trinickel phosphide (Ni3P) (space group I-4, no. 82) was studied in BLYP, where its B_0 equals 165 GPa. When it is measured, the bulk modulus is 195 GPa (schreibersite, 298 K, isothermal, third-order Birch-Murnaghan fit, powder and single-crystal data, synchrotron XRD compression).
Rb3Sb2Br9 (space group P-3m1, no. 164) was studied in LAK, where its lattice constant a equals 7.833 angstrom and its length of lattice vector c equals 9.770 angstrom. In experiments on Rb3Sb2Br9 (P-3m1), a = 7.939, c = 9.718 Å (diffraction).
Within GGA-PBEsol, demicheleite-(Cl) (bismuth thiochloride) is found to have a mean atomic volume of 26 Å³/atom. When BiSCl (Pnma) is measured, the volume is 25.79 Å³/atom (diffraction).
Within BLYP, ilmenite-type cobalt metatitanate is found to have a calculated energy band gap of 0.3 eV. Experimentally, it has a band gap of 2.25 eV.
Within BLYP, scheelite-type calcium molybdenum oxide (space group I41/a, no. 88) is found to have an enthalpy of formation of -2.7 eV per atom. As measured, CaMoO4 (I41/a) has a formation enthalpy of -1541.4 kJ/mol (single crystal, 298 K).
Within GGA-PBE, perovskite potassium trifluorocobaltate(II) (space group Pm-3m, no. 221) (remark: the highest polar mode's) is found to have a ν_TO(Γ) of 378 cm-1.
Within AM05, Sr(NO3)2 (space group Pa-3) is found to have a mean atomic volume of 13 Å³/atom. Experimentally, it has a volume of 13.29 Å³/atom (173 K, diffraction).
Within B3LYP, chalcopyrite copper indium ditelluride (geometry optimized at the r²SCAN+rVV10 level) is found to have a calculated smallest direct gap of 1.22 eV. Experiment gives CuInTe2 (I-42d) a band gap of 0.95 eV.
Within RPA, CsCl-type TiRu (using the r²SCAN-relaxed structure) (remark: from hcp Ti) is found to have an enthalpy of formation of -0.8 eV per atom. As measured, it has a formation enthalpy of -154 kJ/mol (by calorimetry).
Within RPBE, alpha-dysprosium sesquisulfide is found to have a lattice constant a of 7.418 angstrom, a b of 3.919 angstrom and a length of lattice vector c of 15.349 angstrom. In experiments on Dy2S3 (Pnma), a = 7.284, b = 3.881, c = 15.143 Å (diffraction, on the paper's own axes).
orthorhombic LuFeO3 (geometry optimized at the r²SCAN+U level) was studied in CAM-B3LYP, where its calculated smallest direct gap equals 6.78 eV. In the lab, it shows an optical gap of 2.06 eV (orthorhombic perovskite, powder, direct-transition Tauc fit, UV-vis absorbance).
aluminum trichloride (AlCl3) (space group C2/m, no. 12) was studied in GGA-PBE, where its calculated energy band gap equals 5.3 eV.
Within LDA, Reuss's bound, as under hydrostatic pressure, barium zinc fluoride (BaZnF4) (space group Cmc21, no. 36) is found to have a B_0 of 61 GPa.
Within PBE+D3, orthorhombic aluminium tungstate (remark: D3 may have made this false; the highest of several in any direction) is found to have a longitudinal optical phonon frequency at the Γ point of 1032 cm-1.
Within r2SCAN+rVV10, B2 ZrRu (space group Pm-3m, no. 221) is found to have a lattice constant a of 3.250 angstrom. Experiment gives it a = 3.253 Å (diffraction).
MnPS3 (space group C2/m) was studied in revTPSS (remark: it relaxed far from the starting structure), where its enthalpy of formation equals -0.4 eV per atom.
Within HSE06+D3, rutile-type magnesium dihydride is found to have a mean atomic volume of 10 Å³/atom. Measurements on MgH2 (P42/mnm) find a volume of 10.27 Å³/atom (diffraction).
Within HSE06, spinel Yb2CdS4 (remark: in its own antiferromagnetic order) is found to have a net spin moment of 0.0 μB/atom.
common salt (NaCl) was studied in r2SCAN-L, where its ν_TO(Γ) equals 177 cm-1. When it is measured, the zone-centre TO phonon is 165 cm⁻¹ (table mostly at 300 K).
Within LDA, CrB-type yttrium monosilicide is found to have an enthalpy of formation of -0.9 eV per atom. In the lab, it shows a formation enthalpy of -135 kJ/mol (298 K).
Within r2SCAN0, L12 PdAu3 (space group Pm-3m, no. 221) is found to have an enthalpy of formation of -0.1 eV per atom. Measurements on PdAu3 (alloy, Fm-3m) find a formation enthalpy of -0.082 eV/atom (298 K, direct reaction calorimetry).
CePt2 (space group Fd-3m, no. 227) was studied in revPBE, where its Ce spin moment equals 0.83 μ_B.
In(OH)3 (space group R-3) was studied in HSEsol, where its lattice constant a equals 11.184 angstrom and its length of lattice vector c equals 6.783 angstrom.
CuP2 (space group P21/c) was studied in revPBE, where its enthalpy of formation equals -0.1 eV per atom. When it is measured, the formation enthalpy is -29 kcal/mol (298 K).